{"formula": "MgSe", "sg": "P4₂/mnm, No. 136", "case": "under +3.38% shear between [001] and [110]", "xc": "DFT-r2SCAN", "remark": "without LO-TO splitting", "top optical phonon [cm-1]": 316}
{"formula": "t-HfO₂", "xc": "DFT-PBEsol", "remark": "without LO-TO splitting", "top optical phonon [cm-1]": 674, "expt.": "HfO2 (P21/c): highest zone-centre phonon 773 cm⁻¹ (Raman scattering)"}
{"formula": "WRu3C4", "sg": "R3m", "xc": "DFT-r2SCAN", "remark": "without LO-TO splitting", "top optical phonon [cm-1]": 745}
{"formula": "Li2LaGaO4", "sg": "I-42m", "case": "on the lattice of Li2LaAlO4", "xc": "DFT-PBEsol", "remark": "doubtful: two programs disagree under PBEsol; without LO-TO splitting", "top optical phonon [cm-1]": 624}
{"formula": "Sn₂BiNaO₆", "sg": "Imm2, No. 44", "xc": "MACE-MPA-0 (machine-learned potential)", "remark": "without LO-TO splitting", "top optical phonon [cm-1]": 657}
{"formula": "Be3ZnSeTe3", "sg": "Pm", "xc": "DFT-PBEsol", "remark": "without LO-TO splitting", "top optical phonon [cm-1]": 521}
{"formula": "Pd3Rh", "sg": "Pm-3m", "case": "on the lattice of Pd3Ag", "xc": "vdW-DF2", "remark": "without LO-TO splitting", "top optical phonon [cm-1]": 159}
{"formula": "RbCN", "sg": "Pmmn, No. 59", "xc": "DFT-PBEsol", "remark": "without LO-TO splitting", "top optical phonon [cm-1]": 2092}